Computed values

According to PBE0@PBE, N on the O site in stishovite (silica) (P4_2/mnm) (6.25% N doping) has a computed largest energy gap near the Fermi level of 4.801 eV, a computed HOMO-LUMO gap of 3.420 eV, a total magnetic moment per cell of 1 Bohr magnetons and a largest local spin magnetic moment μ_spin of 0.282 Bohr magnetons. As measured, undoped SiO2 (P42/mnm) has an optical gap of 8.75 eV (single crystal, 290 K, optical absorption threshold).

According to optB88-vdW, SnBiSbTe4 (R3m) has a computed largest energy gap near the Fermi level of 0.270 eV and a computed HOMO-LUMO gap of 0.270 eV.

According to HSE06@PBE, ilmenite CdSnO3 (R-3) has a computed largest energy gap near the Fermi level of 2.434 eV and a computed HOMO-LUMO gap of 2.434 eV. As measured, it has a band gap of 3.07 eV (ilmenite).

According to PBE, a neutral Se-on-S antisite in Hf3SSe5 (P3m1) (36-atom cell) has a computed largest energy gap near the Fermi level of 0.485 eV and a computed HOMO-LUMO gap of 0.485 eV.

According to r2SCAN+rVV10, Ge substituting for In (5-fold site) in In2O3 (R3m) (1 in 14) has a computed largest energy gap near the Fermi level of 1.102 eV and a computed HOMO-LUMO gap of 0.000 eV. As measured, undoped In2O3 (bixbyite, Ia-3) has an optical gap of 3.71 eV.

According to r²SCAN, Mg2Hg2S3Se (P3m1) has a computed largest energy gap near the Fermi level of 0.837 eV and a computed HOMO-LUMO gap of 0.837 eV.

At the r2SCAN+D3(BJ) level, Cl on the O site (site 2 of 4) in SnAl2Ga2O8 (C2/m) (6.25% Cl doping) shows a computed largest energy gap near the Fermi level of 2.911 eV and a computed HOMO-LUMO gap of 0.000 eV.

According to HSE06+D3(BJ), Cd2HgS2Se (P3m1) has a computed largest energy gap near the Fermi level of 1.176 eV and a computed HOMO-LUMO gap of 1.176 eV.

At the HSE06+D3(BJ) level, CdSbS2Cl (Pnma) shows a computed largest energy gap near the Fermi level of 2.418 eV and a computed HOMO-LUMO gap of 2.418 eV.

At the PBE level, vanadium on the Hf site (3-fold site) in hafnium carbide (HfC) (P6_3mc) (25% V doping) shows a computed largest energy gap near the Fermi level of 0.423 eV and a computed HOMO-LUMO gap of 0.000 eV.

At the PBEsol level, Si on the Ga site in AlGaN2 (Pmn2_1) (1 of 8 replaced) shows a computed largest energy gap near the Fermi level of 2.973 eV and a computed HOMO-LUMO gap of 0.000 eV.

At the PBE0 level, a neutral Si monovacancy (site 1 of 5) in SnSi5C6 (P3m1) (36 atoms per supercell) (remark: doubtful: the moment doesn't fit the electron count, so bands are partly filled on this k-mesh) shows a computed largest energy gap near the Fermi level of 0.376 eV, a computed HOMO-LUMO gap of 0.000 eV, a total magnetic moment per cell of 1.111 Bohr magnetons and a largest local spin magnetic moment μ_spin of 0.372 Bohr magnetons.

At the rSCAN level, AlY2N3 (R3) shows a computed largest energy gap near the Fermi level of 3.027 eV and a computed HOMO-LUMO gap of 3.027 eV.

According to PBE, Y on the Hf site in Hf2Li6O7 (C2/c) (1 of 4 replaced) has a computed largest energy gap near the Fermi level of 4.257 eV and a computed HOMO-LUMO gap of 0.000 eV.

According to PBE0+D3(BJ)-ATM, N on the O site (site 2 of 5) in B-type scandia (C2/m) (1 of 18 replaced) (remark: doubtful) has a computed largest energy gap near the Fermi level of 3.202 eV. Measurements on undoped Sc2O3 (Ia-3) find a band gap of 6.0 eV (approximate).

At the PBEsol0 level, Ti3SiO8 (P-4m2) shows a computed largest energy gap near the Fermi level of 5.710 eV and a computed HOMO-LUMO gap of 5.710 eV.

At the WC level, Ti on the Y site in lanthanum yttrium oxide (LaYO3) (P3m1) (25% Ti doping, -1.2% biaxial strain in the (0001) plane) shows a computed largest energy gap near the Fermi level of 2.857 eV and a computed HOMO-LUMO gap of 0.167 eV.

According to PBE, a neutral O interstitial in Ge3Si (P3m1) (32-atom cell) has a computed largest energy gap near the Fermi level of 0.241 eV and a computed HOMO-LUMO gap of 0.241 eV.

At the HSE06@PBE level, Ga on the Al site (next to 1 As and 3 P) in Al2PAs (Cm) (-3.6% equibiaxial strain in (11-20) ∥ cubic {110}, replacing 1 in every 18) shows a computed largest energy gap near the Fermi level of 1.444 eV and a computed HOMO-LUMO gap of 1.444 eV.

At the r²SCAN level, Bi2TeSe (P3m1) shows a computed largest energy gap near the Fermi level of 0.204 eV and a computed HOMO-LUMO gap of 0.204 eV.

According to r2SCAN+D3(BJ), neutral As on the P site in B12AsP (R3m) (56 atoms per supercell) has a computed largest energy gap near the Fermi level of 2.775 eV and a computed HOMO-LUMO gap of 2.775 eV.

At the PBEsol level, a neutral P monovacancy (site 2 of 4) in Al2In3P4As (Cm) (30 atoms per supercell) shows a computed largest energy gap near the Fermi level of 0.300 eV and a computed HOMO-LUMO gap of 0.000 eV.

According to PBE+D3(BJ), I on the Te site (next to 3 W) in MoWSe2Te2 (P3m1) (1 of 8 replaced) has a computed largest energy gap near the Fermi level of 0.288 eV and a computed HOMO-LUMO gap of 0.000 eV.

At the HSE06@PBE level, a neutral Hf monovacancy in HZO (HfZrO4) (P-4m2) (24 atoms per supercell) shows a computed largest energy gap near the Fermi level of 3.210 eV, a computed HOMO-LUMO gap of 1.569 eV, a total magnetic moment per cell of 4 Bohr magnetons and a largest local spin magnetic moment μ_spin of 0.418 Bohr magnetons.

According to LDA, Bi substituting for Te (site 1 of 3) in WMoSeTe3 (P3m1) (1 in 12) has a computed largest energy gap near the Fermi level of 0.331 eV and a computed HOMO-LUMO gap of 0.000 eV.

At the r²SCAN level, CuPt-ordered GaAlAs2 (R3m) shows a computed largest energy gap near the Fermi level of 1.324 eV and a computed HOMO-LUMO gap of 1.324 eV.

At the HSE06@PBE level, MoW3SSe7 (P3m1) shows a computed largest energy gap near the Fermi level of 1.183 eV and a computed HOMO-LUMO gap of 1.183 eV.

According to PBE0, AlGa2As3 (P3m1) has a computed largest energy gap near the Fermi level of 2.027 eV and a computed HOMO-LUMO gap of 2.027 eV.

At the rev-vdW-DF2 level, Sn4S7Se (P1) shows a computed largest energy gap near the Fermi level of 0.777 eV and a computed HOMO-LUMO gap of 0.777 eV.

According to PBEsol+D3(BJ), In3GaP4 (Amm2) has a computed largest energy gap near the Fermi level of 0.564 eV and a computed HOMO-LUMO gap of 0.564 eV. In experiments on In0.75Ga0.25P (P63mc), the band gap is 1.6 eV (nanostructure, 10 K, photoluminescence assigned to band-to-band emission).

At the HSEsol level, the neutral O interstitial in Al2GaYN4 (P3m1) (32 atoms per supercell) shows a computed largest energy gap near the Fermi level of 3.224 eV and a computed HOMO-LUMO gap of 3.224 eV.

According to r²SCAN, As substituting for S in Cd2TeS (P-4m2) (1 in 8) has a computed largest energy gap near the Fermi level of 0.691 eV and a computed HOMO-LUMO gap of 0.000 eV.